Calculated properties

PBE run on PdNiGeSi in No. 6, +4.5% (001) biaxial strain finished: density of electronic states g(E) within roughly 0.2 eV on either side of the Fermi level = 0.295 states/eV per atom, strain-induced change in total energy = 31.75 meV atom⁻¹, average in-plane stress (tensile positive) = 7.144 GPa
r2SCAN+rVV10 run on Pb2HgTe3 in Imm2 (remark: doubtful) finished: density of electronic states g(E) within roughly 0.2 eV on either side of the Fermi level = 0.044 states/eV per atom
PBE run on VNiSi in No. 216 finished: formation energy per atom = -0.32 eV atom⁻¹
r2SCAN run on Co in Fm-3m, no spin finished: average volume per atom = 9.9 Å³ per atom; vs experiment: Co (Fm-3m): volume 11.13 Å³/atom (291 K, diffraction)
PET-MAD-S 1.6 (machine-learned potential) run on AlPN2 in No. 187 (remark: doubtful: it includes the strain energy of another functional's geometry) finished: formation energy per atom = 0.00 eV atom⁻¹
PBEsol run on CaSrZr2O6 in P4/mmm finished: formation energy per atom = -3.30 eV atom⁻¹
PBEsol run on Zr2MoTiSe8, sheet finished: spin polarization P close to the Fermi level = 16.64 %, largest single-site spin moment (m_max) = 0.480 μ_B
PBE run on K2BaSi4 in No. 46 finished: calculated density = 2.520 g cm⁻³, avg. NN distance rNN = 2.805 Å, unit-cell parameter a = 10.04 Å, b lattice parameter = 19.20 Å, cell parameter along the c axis = 8.970 Å, mean radius of the first coordination shell around the potassium site = 3.579 Å